Simulation summary

Co2AgGa2 in P-3m1 was studied in LAK, where its calculated bandgap equals 0.00 eV.

When unstrained Sr2TiO4 (I4/mmm) is measured, the highest zone-centre phonon is 578 cm⁻¹ (powder, Raman). Ruddlesden-Popper strontium orthotitanate (+0.5% equibiaxial strain in (110)) was studied in PET-OMAD-S (machine-learned potential) (remark: without LO-TO splitting), where its highest Γ-point phonon frequency equals 536 cm⁻¹.

RbKSrCaSb2 in Pmm2 was studied in SG4 (remark: doubtful: it includes the strain energy of another functional's geometry), where its ΔE_mix vs. P4mm RbKCa2Sb2 and P4mm RbKSr2Sb2 equals 8.966 meV/atom.

SrMgCu in P4/nmm was studied in r2SCAN+SOC, where its density of states N(E) averaged over approximately EF ± 0.2 eV equals 0.637 states/eV per atom.

Within DFT (PBEsol), Ca3S2Te in P-3m1 is found to have an elastic stiffness constant C13 of 34.82 GPa, an elastic stiffness constant C33 of 89.61 GPa, an elastic stiffness constant C44 of 42.76 GPa, a ν_VRH of 0.229, a longitudinal sound velocity vl (polycrystalline) of 5.389 km/s and an isotropic aggregate VS of 3.196 km/s.

Ti2CSi in Pmn21 was studied in MS1, where its density of states N(E) averaged over approximately EF ± 0.2 eV equals 0.348 states/eV per atom.

Ga3AlSbP3 in Pm was studied in DFT (PBEsol), where its E_f equals -0.32 eV per atom.

PtS2 (platinum(IV) sulfide) in R-3m (-1.2% equibiaxial strain in (0001)) was studied in GFN1-xTB (tight binding) (remark: doubtful: it relaxed to a cell whose proportions differ from the given one's by over 8%), where its strain energy Es equals 1.688 meV/atom and its average in-plane stress (tensile positive) equals -1.318 GPa.

K6B2SbAsP2 in P1 was studied in DFT (PBEsol), where its E_f equals -0.30 eV per atom.

Within hybrid DFT (HSE06), ZrTiIr6 in P4/mmm is found to have a density of states N(E) averaged over approximately EF ± 0.2 eV of 0.523 states/eV per atom.

MgHg2Se2Te in Imm2 was studied in hybrid DFT (HSE06), where its E_f equals -0.60 eV per atom.

Sc4RuCo in I422 was studied in hybrid DFT (HSE06), where its lowest ω_opt(Γ) (< 0 if imaginary) equals 95.33 cm⁻¹.

BaRaSr4S6 in C2/m was studied in DFT (PBEsol), where its E_f equals -2.15 eV per atom.

Co2Si2Ge in P-3m1 was studied in SevenNet-0 (machine-learned potential), where its elastic stiffness constant C44 equals 20.63 GPa, its ν_VRH equals 0.402, its longitudinal sound velocity vl (polycrystalline) equals 5.254 km/s, its isotropic aggregate VS equals 2.128 km/s and its Debye temperature ΘD from the average sound velocity equals 306.6 K.

Sc3Cu3SiGe2 in P-62m was studied in r2SCAN+D3(BJ), where its E_f equals -0.75 eV per atom.

SrBeSbH in P3m1 (-1.5% uniaxial strain along [0001]) was studied in SOGGA11, where its mean atomic volume equals 20.1 A^3/atom.

Within hybrid DFT (HSE06), fluorite-type platinum dialuminide is found to have a density of states N(E) averaged over approximately EF ± 0.2 eV of 0.336 states/eV per atom and a Fermi-surface average of vF of 11.77 10⁵ m/s.

Within WC, RbKLiBi in P21/m is found to have a me* of 0.10 m_e.

Within MACE-MPA-0 (machine-learned potential), Sc4ZrHg in P4/mmm is found to have a mean atomic volume of 23.8 A^3/atom.

Within mBEEF, Ca2Sn2SbP in P4mm is found to have a density of states N(E) averaged over approximately EF ± 0.2 eV of 0.234 states/eV per atom.

Zr4AlGa in I422 was studied in HISS, where its calculated bandgap equals 0.00 eV.

Rh2PtGa in P4/mmm was studied in hybrid DFT (HSE06), where its mean atomic volume equals 14.0 A^3/atom.

Within DFT (r2SCAN), NaLaSe2 in R-3m is found to have an orientationally averaged electronic relative permittivity εr,∞ of 5.302, a long-wavelength index of refraction (isotropic average) of 2.303 and a double refraction (ne − no) of -0.265.

Within DFT (r2SCAN), PtPdAgAl in P4mm is found to have a mean atomic volume of 15.1 A^3/atom.

Within PET-OMat-S (machine-learned potential), CdO in Fm-3m (+1.2% biaxial strain in the (001) plane) is found to have a lowest ω_opt(Γ) (< 0 if imaginary) of 197.9 cm⁻¹.

Zr5Al in Cmmm was studied in PET-MAD-S 1.6 (machine-learned potential), where its E_f equals -0.18 eV per atom.

Ag2TiCl6 in R-3 was studied in PET-MAD-S 1.6 (machine-learned potential), where its lowest ω_opt(Γ) (< 0 if imaginary) equals 42.92 cm⁻¹.

Experiment gives Li2CdSnSe4 (Pna21) a volume of 25.80 Å³/atom (293 K, diffraction). Li2CdSnSe4 in I-42m was studied in MS-B86bl, where its mean atomic volume equals 27.1 A^3/atom.

BaGd2O3 in P-3m1 was studied in DFT-LDA (remark: not the ground state), where its density of states N(E) averaged over approximately EF ± 0.2 eV equals 0.622 states/eV per atom, its degree of spin polarisation around EF equals -52.86 % and its largest on-site spin moment equals 6.774 Bohr magnetons.

YRh2Ga3 in P6/mmm was studied in DFT (r2SCAN), where its density of states N(E) averaged over approximately EF ± 0.2 eV equals 0.523 states/eV per atom, its intraband plasma frequency ωp (isotropic average) equals 4.435 eV, its Drude plasma frequency for light polarized in the basal plane equals 3.571 eV, its ωp ∥ c equals 5.788 eV, its direction-averaged ρλ equals 13.53 10⁻¹⁶ Ω m² and its basal-plane resistivity scaling figure of merit (ρ0λ) equals 18.61 10⁻¹⁶ Ω m².

SrAs2Se2S2 in P1 was studied in DFT (PBEsol), where its me* equals 0.27 m_e.

Within DFT (r2SCAN), CdPb2S3 in Immm is found to have a density of 7.029 g/cc, a mean NN distance of 2.803 Å, an a-axis lattice constant of 4.054 Å, a unit-cell edge length b of 5.895 Å, a c-axis length of 12.32 Å and an average nearest-neighbor distance at the 6-coordinate Cd site of 2.800 Å.